LaY2Ga6 (space group P-31m, #162), gallium-site tin, 1 in 18 by DFT (PBEsol) → substitution energy 0.21 eV
Cu3GeO4 (space group Pmn21) by MACE-MPA-0 (machine-learned potential) (remark: without LO-TO splitting) → top zone-centre optical mode 689 cm^-1
NpAl3 (space group Pm-3m), neutral Al vacancy, 32-atom cell, Al-rich by DFT (PBEsol) → formation energy 2.58 eV
Pd2Au5Ag (space group Pbam, #55) by DFT (PBEsol) → DOS near EF (about ±0.4 eV) 0.366 states/eV per atom
Ga2Te5 (space group I4/m), Cu substituting for Te (4-fold site), 1 in 20 by DFT-LDA (remark: doubtful: it includes the strain energy of another functional's geometry) → substitution energy 0.90 eV
(1 1 0) CuGe3As4 surface (space group Pmn21, #31), 10.4 Å film by DFT (r2SCAN) → electron affinity χ 4.60 eV
Zr3VSe8 (space group R-3m, #166), freestanding sheet, 1 layer by r2SCAN+D3(BJ) → magnetic moment per atom 0.10 μB/atom
VZn5Pt3 (space group Imm2, #44) by DFT (r2SCAN) → magnetic moment per atom 0.25 μB/atom
(0 0 1) Fe4Pd4Ni surface (space group I4/mmm, #139), 5.4 Å film by hybrid DFT (HSE06) → magnetic moment per atom 1.75 μB/atom
ZrPd5Zn4 (space group P4/mmm, #123) by HSEsol → DOS near EF (about ±0.2 eV) 0.368 states/eV per atom
CaYPd4Al2 (space group P-6m2, #187), yttrium-site tantalum, 1 in 4 by AM05 (remark: doubtful: it includes the strain energy of another functional's geometry) → substitution energy 2.25 eV
Li2MgIn (space group Fm-3m, #225), lithium-site nickel, 1 in 16 by hybrid DFT (HSE06) → DOS near EF (about ±0.4 eV) 0.263 states/eV per atom
NiAgCu5 (space group I4mm, #107) by DFT (PBEsol) → DOS near EF (about ±0.4 eV) 0.555 states/eV per atom
Sr3AlO (space group Pm-3m, #221) by vdW-DF-cx → DOS near EF (about ±0.4 eV) 0.671 states/eV per atom
(11-20) SrInAlGe2 surface (space group P3m1, #156), 6.5 Å film by hybrid DFT (HSE06) → calculated bandgap 0.15 eV
H3OBr (space group R3m, #160), freestanding sheet, 3 layers by rVV10 (remark: doubtful) → electron affinity χ 3.83 eV
ordered Ta1.5Nb0.5NiSi2 (space group Cm, #8) by MACE-MPA-0 (machine-learned potential) → B0 229 GPa
PtOF2 (space group Pca21), sheet, 2 layers by HSE06+D3 → calculated Eg (direct) 2.423 eV
ordered In0.2Ga0.8P0.4As0.6 (space group I-4m2, #119) by hybrid DFT (HSE06) → calculated Eg (direct) 1.433 eV
Cd5HgSe6 (space group Cm), I substituting for Se (site 4 of 6), 1 in 18 by SevenNet-0+D3(BJ) (machine-learned potential) → substitution energy -0.18 eV
(1 1 0) CoNiGe surface (space group Pmc21, #26), 10.0 Å film by hybrid DFT (HSE06) → DOS near EF (about ±0.2 eV) 0.234 states/eV per atom, spin polarisation in the vicinity of the Fermi level 4.23 %, highest spin moment of any atom 1.905 μ_B
tetradymite-type Bi2Se2Te, bismuth-site molybdenum, 1 in 14 by hybrid DFT (HSE06) → calculated largest energy gap near the Fermi level 1.075 eV, calculated highest occupied to lowest unoccupied eigenvalue gap 1.075 eV, cell spin magnetic moment 3 μ_B, highest spin moment of any atom 2.335 μ_B [measured: undoped Bi2Se2Te (alloy, R-3m): band gap 0.25 eV (ARPES at 10-80 K)]
(0 0 1) LiRuO3 surface (space group Pnma, #62), 10.0 Å film by HISS (remark: doubtful) → calculated Eg (direct) 0.997 eV
PdAu2In (space group I-4m2, #119) by DFT (PBEsol) → average volume per atom 17.0 Å³/atom